BaZn(BO3)F (P-6): calculated and measured properties

Volume
- calculated, MS1: 13.87 Å³/atom
- calculated, LDA: 12.86 Å³/atom
- calculated, PBEsol: 13.42 Å³/atom
- calculated, r2SCAN+D3(BJ)-ATM: 13.5 Å³/atom
- calculated, PBE: 14.08 Å³/atom
- calculated, SevenNet-l3i5 (machine-learned potential): 14.22 Å³/atom
- calculated, LDA+U: 12.68 Å³/atom
- calculated, PET-MAD-S 1.6 (machine-learned potential): 13.55 Å³/atom
- calculated, r2SCAN: 13.61 Å³/atom
- calculated, r2SCAN+rVV10: 13.43 Å³/atom
- calculated, HSE06: 13.7 Å³/atom
- lab: 13.59 Å³/atom (diffraction)